trigonal ordered Mg$_{0.5}$Zn$_{0.5}$S$_{0.5}$Se$_{0.5}$ (space group P3m1, No. 156) was studied in r²SCAN, where its V/N equals 23 Å^3/atom. Within r²SCAN, monoclinic InKP$_{2}$S$_{7}$ (space group C2, No. 5) (-3% biaxial strain in the (010) plane) is found to have a V/N of 24 Å^3/atom. Experiment gives unstrained InKP2S7 (C2) a volume of 24.74 Å³/atom (diffraction).